According to MS0, Mn₃Si₂Te₆ (P3̄1c, trigonal) (remark: not the ground state) has a largest spin moment on one atom of 4.473 μB. Experiment gives it an ordered moment of 4.2 μB (single crystal, for Mn, 4 K, single-crystal neutron diffraction).
At the rMS-RPBEl level, NaAu₃MnTe₄ (P4̄3m, cubic) (on the lattice of NaAu3TiTe4) (remark: doubtful) shows a density of states within about 0.2 eV of the Fermi level of 0.447 states/eV per atom.
At the HISS level, Ti₂Mo₈AlNi (P1̄, triclinic) (at 3 GPa) shows a density of states within about 0.4 eV of the Fermi level of 0.648 states/eV per atom.
At the DFT-PBEsol level, ReB2 (P63/mmc) shows a computed band gap of 0.00 eV.
According to PET-OMat-S (machine-learned potential), skutterudite LaOs₄As₁₂ (-0.8% uniaxial strain along [111]) has a volume of 18.9 Å³/atom.
According to DFT (r2SCAN), Sc₅AgS₈ (F4̄3m, cubic) (-1% biaxial strain in the (111) plane) has an energy relative to the unstrained cell of 1.743 meV/atom and a mean in-plane stress, positive in tension of -1.187 GPa.
According to AM05, W₂MoAl₇Co (Cm, monoclinic) (remark: doubtful: it includes the strain energy of another functional's geometry) has an energy of formation of -0.15 eV/atom.
According to DFT-PBEsol, Mn2Ga2Si (P-3m1) has a lowest optical phonon at the zone centre (negative if imaginary) of 46.42 cm⁻¹.
According to DFT-PBEsol, Pt₂CoAl₃ (P4/mmm, tetragonal) (remark: without LO-TO splitting) has a top optical phonon of 353 cm-1.
According to SevenNet-0 (machine-learned potential), ScAuIn (P-62m) has a volume of 21.1 Å³/atom.
At the vdW-DF3-opt1 level, Pt2Mo-type VNi2 (Immm) (+3.6% biaxial strain in the (001) plane) shows a density of states within about 0.2 eV of the Fermi level of 0.958 states/eV per atom and a mean Fermi velocity of 3.239 10⁵ m/s.
At the hybrid DFT (HSE06) level, Ti₃Te₄ (R3̄, rhombohedral) (+2% biaxial strain in the (0001) plane, other dimensions held) (remark: doubtful: the cell isn't fully relaxed) shows an energy relative to the unstrained cell of 7.254 meV/atom and a mean in-plane stress, positive in tension of 0.678 GPa.